Calculated properties

SevenNet-0 (machine-learned potential) run on BaPbCu4O6 [C2/m, no. 12] finished: Voigt–Reuss–Hill shear modulus = 34.56 GPa, modulus of elasticity (Hill average) = 91.65 GPa, Γ-point frequency of the computational cell's topmost phonon branch = 515.4 1/cm, Voigt-Reuss-Hill Poisson ratio ν_VRH = 0.326, isotropic aggregate V_P = 4.550 km/s, v_t (polycrystal) = 2.313 km/s
HISS+SOC run on Cs3AuI2 [I4/mmm, no. 139], same cell size and shape as Rb3AuI2 (remark: without LO-TO splitting) finished: highest optical phonon frequency at Γ = 91 1/cm
r²SCAN run on RhCu2Al3 [P4/mmm] finished: cell volume per atom = 13.0 Å³/atom
HISS run on VNi [P4/mmm] finished: cell volume per atom = 11.4 Å³/atom
N12 run on B3PAsSb [P3m1, no. 156] finished: c13 = 40.34 GPa, c33 = 335.7 GPa, c44 = 108.1 GPa, Voigt-Reuss-Hill Poisson ratio ν_VRH = 0.155, empirically predicted hardness H_V = 17.99 GPa, isotropic aggregate V_P = 7.555 km/s
HSE06 run on Mo2CuAl [P4/mmm, no. 123] finished: N(E) within ~0.2 eV of E_F = 0.346 states/eV per atom, ⟨v_F⟩ = 7.501 10⁵ m/s
r²SCAN run on Zr3FeO [Pm-3m], on the lattice of Zr3TiO finished: average nearest-neighbor distance = 2.425 Å, mean distance d_avg of the 12 nearest atoms from the Fe site = 3.167 Å
PBEsol run on Cs2SrI3Cl [Immm, no. 71] finished: conduction-band effective mass = 0.34 m_0
r²SCAN run on cinnabar-type CdTe, under uniaxial strain of +0.5% in the [1-100] direction finished: total energy per atom referenced to zero strain = 0.106 meV/atom, uniaxial stress (+ tensile, − compressive) = 0.225 GPa
PBEsol run on LaPtNiAl [R3m, no. 160] finished: K_0 = 97 GPa
PET-OMat-S (machine-learned potential) run on Hf3TiC2Si2 [P3m1, no. 156] finished: c44 = 119.6 GPa, Voigt-Reuss-Hill Poisson ratio ν_VRH = 0.247, isotropic aggregate V_P = 5.592 km/s, v_t (polycrystal) = 3.239 km/s, elastic Debye temperature θ_D = 433.9 K
HLE16 run on Sr4N2HI [R-3m] finished: conduction-band effective mass = 1.12 m_0
sX-LDA run on ScAlN2 [P4/mmm, no. 123], 4.5 GPa finished: calculated bandgap energy = 1.54 eV
PBEsol run on AgGaGeSe4 [I-4], +2.4% uniaxial strain along [100] finished: lowest optical-branch frequency at the BZ center (negative for an imaginary mode) = 48.98 1/cm
LDA run on 2H-WS2 [P63/mmc] finished: cell volume per atom = 17.1 Å³/atom; vs experiment: volume = 17.68 Å³/atom (diffraction)
LDA run on CsSrH2F [P4/mmm, no. 123], same cell size and shape as CsCaH2F finished: mean electronic dielectric constant ε_∞ = 3.341, directionally averaged long-wavelength refractive index = 1.828, optical anisotropy Δn (n_e − n_o) = -0.002
LDA run on Ca2Bi2AlBO8 [Cm] (remark: doubtful: it includes the strain energy of another functional's geometry) finished: enthalpy of formation = -2.49 eV per atom
r²SCAN run on BaNiZnF6 [P312] (remark: without LO-TO splitting) finished: highest optical phonon frequency at Γ = 451 1/cm
HSE06+BSE run on K2SnF6 [P-31m, no. 162] finished: exciton binding energy (lowest direct state) = 3.109 eV, E_X (lowest bright state) = 5.429 eV, refractive index at λ = 589 nm from the Bethe–Salpeter equation = 1.463
PBEsol run on Ag2O3 [Fdd2] finished: K_0 = 92 GPa
r²SCAN run on Zn2SSe [I41/amd, no. 141], 2 GPa finished: lowest optical-branch frequency at the BZ center (negative for an imaginary mode) = -34.49 1/cm
LDA run on Mg2SnSiAs4 [I-4, no. 82] finished: m_h* (harmonic average over directions) = 0.233 m_0
LDA run on NaCaCoH6 [F-43m, no. 216] finished: enthalpy of formation = -0.58 eV per atom
PET-OMat-S (machine-learned potential) run on Ti2Co3Al [R-3m, no. 166] finished: cell volume per atom = 12.9 Å³/atom
r2SCAN+D3(BJ) run on SrAgO2 [C2/m, no. 12], under uniaxial strain of +2.4% in the [001] direction (remark: without LO-TO splitting) finished: highest optical phonon frequency at Γ = 511 1/cm
PBEsol run on Co5IrNi2Si4 [I-42m, no. 121] finished: N(E) within ~0.4 eV of E_F = 1.040 states/eV per atom, Voigt–Reuss–Hill shear modulus = 63.12 GPa, modulus of elasticity (Hill average) = 172.0 GPa, Γ-point frequency of the computational cell's topmost phonon branch = 451.9 1/cm, mixing enthalpy with respect to P-4m2 Ir3NiSi2 and P-4m2 Co3NiSi2 = 7.166 meV/atom, Voigt-Reuss-Hill Poisson ratio ν_VRH = 0.362
r²SCAN run on Sr2Se3 [I41md, no. 109], 4 GPa finished: calculated minimum direct energy gap = 0.534 eV
r2SCAN+SOC run on Ca4Au4AsP3 [Fmm2, no. 42] finished: N(E) within ~0.4 eV of E_F = 0.215 states/eV per atom, mixing enthalpy with respect to P-6m2 CaAuAs and P-6m2 CaAuP = -0.043 meV/atom
HLE16 run on BaLuF5 [P4/mmm] finished: conduction-band effective mass = 1.00 m_0
PBEsol run on Li2AuGa [F-43m] finished: N(E) within ~0.2 eV of E_F = 0.294 states/eV per atom, ⟨v_F⟩ = 10.41 10⁵ m/s, direction-averaged Drude plasma frequency = 7.732 eV, orientation-averaged ρλ product = 8.870 10⁻¹⁶ Ω m²
PBEsol run on WPt5 [R32, no. 155] finished: lowest optical-branch frequency at the BZ center (negative for an imaginary mode) = 76.67 1/cm, ρ_ab (phonon-limited, 300 K) = 38.34 μΩ-cm, ρ_ph(300 K) along c = 48.62 μΩ-cm, λ = 0.496, electron mean free path at 300 K = 3.581 nm
LDA (VWN) run on HfRhPtSi [I-4m2, no. 119], same cell size and shape as HfRhPtAl finished: N(E) within ~0.2 eV of E_F = 0.943 states/eV per atom, ⟨v_F⟩ = 2.293 10⁵ m/s